First-principles data

GGA-PBEsol run on Ba4Li8SnBiAs6 [I-42m] finished: cell volume per atom = 23 A^3/atom
r2SCAN+D3(BJ) run on TiPt2S2Se4 [P3m1], 1.5 GPa finished: cell volume per atom = 20 A^3/atom
CHGNet 0.3.0 (machine-learned potential) run on Ni4In3Sn2Sb [P3m1], -2.4% biaxial strain in the (0001) plane finished: cell volume per atom = 19 A^3/atom
SevenNet-l3i5 (machine-learned potential) run on HfTa2SiC4 [R3m] finished: cell volume per atom = 11 A^3/atom
rVV10 run on C2H6Hg [P2_1/c], 1 GPa finished: cell volume per atom = 10 A^3/atom
GGA-PBEsol run on CoPd3Pt3 [R3m], no spin finished: cell volume per atom = 14 A^3/atom
r2SCAN+rVV10 run on Mn5CoNi [R3m] finished: cell volume per atom = 10 A^3/atom
r²SCAN run on PdPtCu2O4 [P2/m], uniaxially strained by -3% along [001] finished: cell volume per atom = 11 A^3/atom
r²SCAN run on CuPt-ordered Ga2PAs [R3m] finished: cell volume per atom = 21 A^3/atom
GGA-PBEsol run on CoNi3 [P-6m2], under biaxial strain of +1.5% in the (0001) plane finished: cell volume per atom = 11 A^3/atom
SevenNet-0 (machine-learned potential) run on W5Cr4 [I4/mmm] finished: cell volume per atom = 14 A^3/atom
GFN1-xTB (tight binding) run on B1 titanium carbide, uniaxially strained by -1% along [110] finished: cell volume per atom = 10 A^3/atom; vs experimental value: unstrained TiC (Fm-3m): volume = 10.13 Å³/atom (diffraction)
LDA run on PbGe2Br6 [C2/m] finished: cell volume per atom = 29 A^3/atom
r2SCAN-L run on Cu7Pb [Fm-3m] finished: cell volume per atom = 14 A^3/atom
GGA-PBEsol run on KNaMnH6 [F-43m] finished: cell volume per atom = 13 A^3/atom
HSE06 run on MnPtCoGe [F-43m] finished: cell volume per atom = 14 A^3/atom
r²SCAN run on CaHfN2 [Pmmn] finished: cell volume per atom = 16 A^3/atom
PET-OMat-S (machine-learned potential) run on ZrMnO4 [P2_1/c], 3 GPa finished: cell volume per atom = 11 A^3/atom
GGA-PBEsol run on Sc5GaN6 [C2/m], under biaxial strain of +3% in the (001) plane finished: cell volume per atom = 11 A^3/atom
r2SCAN+rVV10 run on C2H7N3Se2 [P-1] finished: cell volume per atom = 10 A^3/atom
AM05 run on HfSi5N8 [F-43m] finished: cell volume per atom = 9 A^3/atom
LDA run on GeSnS2Te2 [P-3m1] finished: cell volume per atom = 23 A^3/atom
r²SCAN run on Na2TiWN4 [I-4] finished: cell volume per atom = 15 A^3/atom
MS-B86bl run on BeZn3Se4 [P-43m], +1.5% uniaxial strain along [001] finished: cell volume per atom = 22 A^3/atom